Calculated properties

When CuNiAl12 (space group R-3) (-1% uniaxial strain along [11-20]) is calculated with EAM (force field), the energy relative to the unstrained cell is 0.524 meV/atom and the uniaxial stress, positive in tension is -1.059 GPa. When CaZrN2 (space group P4/mmm) (P2/m order with 67% unlike pairs) is calculated with hybrid DFT (HSE06), the calculated band gap is 0.00 eV. We ran B1WC on Na2MnSnSe4 (space group I-4) and found that its calculated band gap is 2.05 eV. When InAt (space group Fm-3m) is calculated with DFT-PBEsol, the volume is 40.8 Å³ per atom. We ran r2SCANh on LaCuF6 (space group R-3m) (on the lattice of AcCuF6) and found that its net magnetic moment is 0.25 μB per atom. We ran PBEsol+DMFT on Zr3TiC2Sn2 (space group P3m1) and found that its largest lasting moment of a d shell in the paramagnet is 0.102 μB, its largest instantaneous moment of a d shell is 1.560 μB and its mass enhancement of the quasiparticles is 1.035. We ran MACE-MPA-0 (machine-learned potential) on Sr2Bi2O2Se3 (space group C2/m) (-1.5% biaxial strain in the (001) plane) and found that its volume is 25.0 Å³ per atom. Experiment gives unstrained Sr2Bi2O2Se3 (P21/c) a volume of 24.33 Å³/atom (295 K, diffraction). We ran DFT-PBEsol on Sc2AlSe (space group R3m) (on the lattice of Sc2InSe) and found that its calculated band gap is 0.00 eV. We ran DFT (LDA) on Co4Rh (space group I4/m) (at 8 GPa) and found that its net magnetic moment is 1.11 μB per atom. We ran MACE-MPA-0 (machine-learned potential) on Fe3Pd4 (space group R3) and found that its lowest optical phonon at the zone centre (negative if imaginary) is 98.08 cm⁻¹. When LiBiS (space group P21/m) is calculated with vdW-DF2, the lowest optical phonon at the zone centre (negative if imaginary) is 23.49 cm⁻¹. When PdPtNi2Ge2 (space group P4mm) is calculated with SCAN+rVV10, the calculated band gap is 0.00 eV.